Calculated properties

[PBEsol] rhombohedral CoAsO3 [No. 161]: volume per atom = 10.4 Å³/atom
[PBEsol] trigonal LaLuO3 [No. 156], biaxially strained by +1.5% in the (0001) plane: volume per atom = 14.3 Å³/atom
[LDA] PtTe2 [P-3m1]: volume per atom = 24.2 Å³/atom; vs observed: volume 24.43 Å³/atom (diffraction)
[WC] LiNaO [P4/nmm], -2.4% biaxial strain in the (001) plane: volume per atom = 10.0 Å³/atom
[rev-vdW-DF2] orthorhombic PbSe [No. 63]: volume per atom = 28.7 Å³/atom; vs observed: PbSe (Fm-3m): volume 28.67 Å³/atom (298 K, diffraction)
[Vashishta (force field)] InP, biaxially strained by -3% in the (001) plane: volume per atom = 24.7 Å³/atom; vs observed: unstrained InP (F-43m): volume 25.41 Å³/atom (diffraction)
[PET-OMat-S (machine-learned potential)] orthorhombic GaInN2 [No. 65]: volume per atom = 11.5 Å³/atom
[PBE] NiCO3 [R-3c], -0.5% biaxial strain in the (0001) plane: volume per atom = 9.2 Å³/atom; vs observed: unstrained NiCO3 (R-3c): volume 9.05 Å³/atom (diffraction)
[PET-OMat-S (machine-learned potential)] CuPt-ordered In2AsSb [R3m], +1.6% biaxial strain in the (11-20) plane: volume per atom = 33.8 Å³/atom
[PBEsol] rhombohedral Ga2Al3As3Sb2 [No. 160], biaxially strained by +1% in the (11-20) plane: volume per atom = 25.7 Å³/atom
[SevenNet-l3i5 (machine-learned potential)] cubic KNaZn2F6 [No. 225]: volume per atom = 13.7 Å³/atom
[MEAM (force field)] orthorhombic MnCoNi2 [No. 47], uniaxial [010] strain of +1.5%: volume per atom = 11.4 Å³/atom
[r²SCAN] trigonal Hf3TiAl2C2 [No. 156], biaxially strained by -1.5% in the (10-10) plane: volume per atom = 15.5 Å³/atom
[PET-MAD-S 1.6 (machine-learned potential)] trigonal Sn3TeSe5 [No. 157]: volume per atom = 29.1 Å³/atom
[r²SCAN] trigonal ScAlN2 [No. 156], biaxially strained by -3% in the (0001) plane: volume per atom = 12.0 Å³/atom
[PBE] hexagonal ScSb [No. 194]: volume per atom = 31.7 Å³/atom; vs observed: ScSb (Fm-3m): volume 25.05 Å³/atom (diffraction)
[PBEsol] Pd6Ge2Si [P-6]: volume per atom = 14.5 Å³/atom
[PBE] hexagonal MoPt [No. 187]: volume per atom = 15.5 Å³/atom
[PET-OMat-S (machine-learned potential)] orthorhombic ZrTaNbN3 [No. 38], uniaxial [100] strain of +0.75%: volume per atom = 11.2 Å³/atom
[SevenNet-l3i5 (machine-learned potential)] trigonal PdNiAu2Sn4 [No. 164]: volume per atom = 21.2 Å³/atom
[PBEsol] monoclinic Na3LiNb4O12 [No. 5], biaxially strained by -1.5% in the (001) plane: volume per atom = 13.1 Å³/atom
[PBE] tetragonal Sc2RuAlO6 [No. 87]: volume per atom = 10.4 Å³/atom
[CHGNet 0.3.0 (machine-learned potential)] rhombohedral Mg5Zn2O7 [No. 166], uniaxial [11-20] strain of -1.5%: volume per atom = 9.7 Å³/atom
[PBE+U] monoclinic K4NiCr2O6 [No. 12]: volume per atom = 18.1 Å³/atom